Within GGA-PBE, HfZrGe<sub>2</sub>O<sub>8</sub> (space group I-4, tetragonal) (on the lattice of HfZrSi2O8) (remark: doubtful) is found to have a hole effective mass (harmonic mean over directions) of 1.401 m0.
Within GGA-PBE, Ca7Fe4Ge13 (space group P4/m) is found to have a formation energy from the elements of -0.41 eV/atom.
rhombohedral BFO (at 5 GPa) was studied in GGA-PBE, where its ΔV/V equals -4.561 %.
BaCaTi2O6 (space group P4/mmm) (at 8 GPa) was studied in GGA-PBEsol (remark: doubtful), where its hole effective mass (harmonic mean over directions) equals 1.105 m0.
Within PET-OMat-S (machine-learned potential), PtNiSi2 (space group P4mm) (+2% uniaxial strain along [100]) is found to have a ΔE vs. the undeformed cell of 0.719 meV/atom and a uniaxial stress (tension positive) of 0.933 GPa.
Within DFT-LDA, C15 SrPd<sub>2</sub> is found to have an average DOS within approximately ±0.2 eV of the Fermi level of 0.493 states/eV per atom.
Within revPBE, fcc Ir (space group Fm-3m) is found to have a mean atomic volume of 14.6 Å^3/atom. As measured, Ir (Fm-3m) has a volume of 14.15 Å³/atom (diffraction).
B1 niobium monocarbide was studied in GGA-PBE, where its K<sub>0</sub> equals 302 GPa. Measurements on NbC (Fm-3m) find a bulk modulus of 296 GPa.
Sn<sub>3</sub>Si<sub>3</sub>N<sub>8</sub> (space group Pm, monoclinic) was studied in r²SCAN, where its smallest first-neighbour distance of nitrogen equals 1.714 angstrom and its longest N–neighbour distance in the first coordination sphere equals 2.016 angstrom.
AlGaP<sub>2</sub> (space group P3m1, trigonal) was studied in r2SCAN+D3(BJ), where its hole effective mass (harmonic mean over directions) equals 0.333 m0.
Within DFT-LDA, IrAl2 (space group Fm-3m) is found to have a mean atomic volume of 16.3 Å^3/atom.
Within PBE0, Hf3GeO8 (space group P-43m) is found to have a computed band gap of 6.75 eV.
Within GGA-PBE, double perovskite ScPb<sub>2</sub>SbO<sub>6</sub> (-1.5% biaxial strain in the (111) plane) (remark: doubtful: the cells may differ in a second way, such as a distortion that only some of them made, so their differences needn't come from the stated change) is found to have a computed min. direct gap of 2.803 eV.
Ta<sub>2</sub>CrN<sub>3</sub> (space group P-6, hexagonal) was studied in GGA-PBEsol, where its net magnetization equals 0.19 μB per atom.
NaCl (table salt) (space group Fm-3m, cubic) (on the lattice of NaBr) was studied in PBE+D3(BJ) (remark: without LO-TO splitting), where its ω<sub>max</sub>(Γ) equals 109 cm-1. Experiment gives unstrained NaCl (rock salt, Fm-3m) a zone-centre TO phonon of 165 cm⁻¹.
Within GGA-PBEsol, α-tin (remark: without LO-TO splitting) is found to have an ω<sub>max</sub>(Γ) of 183 cm-1. Experimentally, Sn (alpha-Sn, diamond structure, Fd-3m) has a highest zone-centre phonon of 197 cm⁻¹ (film, Raman spectroscopy).
Within r²SCAN, LiIrZn2 (space group Fm-3m) is found to have a lowest zone-center optical phonon frequency (negative if imaginary) of 160.9 cm-1.
A sheet of ZrTe2 was studied in r²SCAN (remark: doubtful), where its WF equals 4.93 eV.
Sr2PbTiO6 (space group P4/mmm) was studied in MACE-MPA-0 (machine-learned potential) (remark: without LO-TO splitting), where its ω<sub>max</sub>(Γ) equals 721 cm-1.
Tl<sub>2</sub>CdGeTe<sub>4</sub> (space group I-42m, tetragonal) (+2% uniaxial strain along [001]) was studied in PET-MAD-S 1.6 (machine-learned potential) (remark: without LO-TO splitting), where its ω<sub>max</sub>(Γ) equals 217 cm-1.
Within rVV10, WZrS2Te2 (space group P-6m2) (+0.5% biaxial strain in the (0001) plane) is found to have a computed band gap of 0.00 eV.
Within revPBE+U, Re<sub>2</sub>MoO<sub>9</sub> (space group I4/mmm, tetragonal) (I4/mmm order with 67% unlike pairs) (remark: doubtful: it includes the strain energy of another functional's geometry) is found to have a total-energy difference E − E(ordered P4/mmm) of -3.191 meV/atom.
Within r²SCAN, fluorite-type lutetium dihydride (+0.75% biaxial strain in the (110) plane) is found to have a theoretical density of 9.338 g/cm^3, an average nearest-neighbor distance of 2.166 angstrom, a smallest first-neighbour distance of lutetium of 2.166 angstrom, a longest Lu–neighbour distance in the first coordination sphere of 2.174 angstrom and a strain component in the direction normal to (110) of -0.355 %. Experimentally, unstrained LuH2 (fluorite, Fm-3m) has a density of 9.22 g/cm³.
Within HSE, TiHfO<sub>4</sub> (space group Cmmm, orthorhombic) is found to have a computed band gap of 3.71 eV. As measured, TiHfO4 (orthorhombic, Pbcn) has an optical gap of 3.42 eV (nanostructure, nanocrystalline sputtered film, allowed indirect transition, optical transmission).
HfSnSi<sub>2</sub>O<sub>8</sub> (space group I-4m2, tetragonal) was studied in rSCAN, where its electron band mass equals 0.45 m0.
Within GGA-PBE, D022 tantalum trialuminide is found to have a mean atomic volume of 15.9 Å^3/atom. Measurements on it find a volume of 15.75 Å³/atom (293 K, diffraction).
Within PBE+D3(BJ), SbVSe<sub>4</sub> (space group P-6m2, hexagonal) (+2% biaxial strain in the (0001) plane, other dimensions held) is found to have an average nearest-neighbor distance of 2.672 angstrom, a smallest first-neighbour distance of selenium of 2.554 angstrom and a longest Se–neighbour distance in the first coordination sphere of 2.790 angstrom.
Fe3Pt2 (space group P4/mmm) (spins ferromagnetic) was studied in GGA-PBE, where its net magnetization equals 1.86 μB per atom.
Within DFT-LDA, wurtzite indium(III) nitride is found to have a theoretical density of 7.080 g/cm^3, an average nearest-neighbor distance of 2.139 angstrom, a unit-cell parameter a of 3.508 angstrom, a length of lattice vector c of 5.670 angstrom and an average N-site bond length (4 nearest neighbors) of 2.141 angstrom. Measurements on InN (P63mc) find a density of 6.88 g/cm³ and a = 3.533, c = 5.692 Å.
Ni6SbSe2 (space group I4mm) (on the lattice of Ni6SbTe2) was studied in DFT-LDA (remark: doubtful), where its average distance from the Se site to its first coordination shell equals 2.458 angstrom.
Within MACE-MPA-0 (machine-learned potential), BaMnPBi (space group I4/mmm, tetragonal) (-3% uniaxial strain along [001]) (remark: not the ground state) is found to have a mean atomic volume of 26.6 Å^3/atom.
Within GW (G₀W₀@PBE), Y<sub>2</sub>ScBN<sub>4</sub> (space group P2/m, monoclinic) (remark: doubtful: the step to a band edge, which was taken from another method's bands, may not hold here) is found to have a computed band gap of 0.62 eV.